Calculated properties

With PET-OMat-S+D3(BJ) (machine-learned potential), we obtain for a neutral Al-on-In antisite in InAlAsSb (R3m) (28-atom cell, from the pure elements) a defect formation energy of -0.24 eV. With EAM (force field), we obtain for CoFe (010) (Cmmm, orthorhombic) (10.0 Å film) a surface energy of 1.78 J/m². Calculations on Fe2Ni (10-10) (P-3m1, trigonal) (14.0 Å film) with EAM (force field) yield a surface energy of 1.77 J/m². With PBE, we obtain for V2CSi (11-20) (R-3m, rhombohedral) (8.6 Å film) a work function of 4.10 eV. Calculations on Cu2SnBi (P-6m2) with PBE+D3 yield a density of states within about 0.2 eV of the Fermi level of 0.403 states/eV per atom. Calculations on K2TaNbO6 (Fm-3m, cubic) with r2SCAN yield an energy of formation of -2.89 eV per atom. Calculations on Ta substituting for Mo in TiMo (Pm-3m) (1 in 16) with WC yield a density of states within about 0.4 eV of the Fermi level of 1.434 states/eV per atom. With rVV10, we obtain for a sheet of HfTiS2Se2 (P2/m, monoclinic) (1 layer) an energy of formation of -1.27 eV per atom. With PBE, we obtain for Si_{Al} in Ta3AlC2 MAX phase (1 in 8) a density of states within about 0.4 eV of the Fermi level of 0.211 states/eV per atom. With LDA, we obtain for PdAuSn8 (010) (C222, orthorhombic) (17.3 Å film) (remark: doubtful: it includes the strain energy of another functional's geometry) a surface energy of 0.60 J/m². Calculations on a neutral W vacancy in WO3 (Pm-3m) (32-atom cell) with PBEsol yield a net spin moment of the cell of 6 μB. With rVV10, we obtain for neutral H_{i} in PtPdSe4 (P2/m, monoclinic) (24-atom cell) a largest shift of a host atom of 0.444 Å. Calculations on neutral Bi_{Te} (site 2 of 6) in a sheet of Bi3SbTe6 (20-atom cell) with r2SCAN+rVV10 (remark: doubtful: the moment doesn't fit the electron count, so bands are partly filled on this k-mesh) yield a net spin moment of the cell of 0.732 μB and a largest spin moment on one atom of 0.145 μB. Calculations on ZrInC2 (P2/m, monoclinic) with PET-OMAD-S (machine-learned potential) yield a volume of 13.2 Å³ per atom. With LDA, we obtain for C_{N} (next to 4 Nb and 2 Ta) in TaNbN2 (Pmm2, orthorhombic) (25% C) a density of states within about 0.4 eV of the Fermi level of 0.337 states/eV per atom. Calculations on neutral O_{i} in hexagonal LaCl3 (24-atom cell, La-rich) with r2SCAN+rVV10 (remark: doubtful: it includes the strain energy of another functional's geometry) yield a defect formation energy of 0.72 eV. Calculations on TiNbAl6 (P4/mmm) with r2SCAN yield a density of states within about 0.4 eV of the Fermi level of 0.304 states/eV per atom. Calculations on a neutral B vacancy (site 1 of 2) in BN (P-6m2) (36-atom cell) with rev-vdW-DF2 yield a mean outward shift of the defect site's first shell of neighbours of 0.089 Å and a largest shift of a host atom of 0.089 Å. Calculations on P_{O} (4-fold site) in hexagonal La2O3 (P-3m1, trigonal) (5.56% P) with HSE06+D4 yield a computed widest gap near the Fermi level of 2.832 eV, a computed gap between filled and empty levels of 0.000 eV, a net spin moment of the cell of 1 μB and a largest spin moment on one atom of 0.505 μB. Measurements on undoped La2O3 (P-3m1) find a band gap of 5.4 eV. With AM05, we obtain for a neutral P-on-As antisite in Al2PAs (P3m1) (36-atom cell) a computed widest gap near the Fermi level of 1.711 eV and a computed gap between filled and empty levels of 1.711 eV. Calculations on Cu2O (Pn-3m, cubic) with HSE06 yield a computed band gap of 1.98 eV. In the lab, it shows a band gap of 2.17 eV (cuprite). With r2SCAN, we obtain for neutral V_{Mg} (8-fold site) in Mg5Hg3 (P63/mcm, hexagonal) (32-atom cell) a density of states within about 0.4 eV of the Fermi level of 0.326 states/eV per atom. With PBE, we obtain for rutile-type SiO2 (100) (10.5 Å film) an ionization potential of 8.97 eV. In experiments on SiO2 (amorphous), the ionisation energy is 9.4 eV. Calculations on Cu3In2AlO6 (C2/m) with PBEsol (remark: without LO-TO splitting) yield a top optical phonon of 688 cm⁻¹. With LDA, we obtain for Mg3Cd3S3Te2Se (P31m, trigonal) a volume of 26.8 Å³ per atom. With r2SCAN, we obtain for the (110) surface of RuCoAl2 (P4/mmm) (8.2 Å film) a work function of 4.79 eV. With PET-OMat-S (machine-learned potential), we obtain for BP (P63/mmc) (remark: doubtful: it includes the strain energy of another functional's geometry) an energy of formation of -0.02 eV per atom. Experiment gives BP (cubic, F-43m) a formation enthalpy of -27.6 kcal/mol (298 K). With r2SCAN, we obtain for Y2Al3SnSi (010) (Cm, monoclinic) (4.1 Å film) a work function of 4.23 eV. With PBE, we obtain for HfGeO4 (100) (I-4m2, tetragonal) (7.7 Å film) an electron affinity of 3.81 eV. Calculations on WIrO4 (001) (P21/c, monoclinic) (5.2 Å film) with r2SCAN yield a density of states within about 0.2 eV of the Fermi level of 0.567 states/eV per atom. Calculations on hexagonal antiperovskite Ba3NBi (10-10) (6.7 Å film) with AM05 yield an ionization potential of 2.36 eV. Calculations on neutral v_{Nb} in VNbC2 (R-3m, rhombohedral) (28-atom cell) with PBE yield a density of states within about 0.4 eV of the Fermi level of 0.401 states/eV per atom.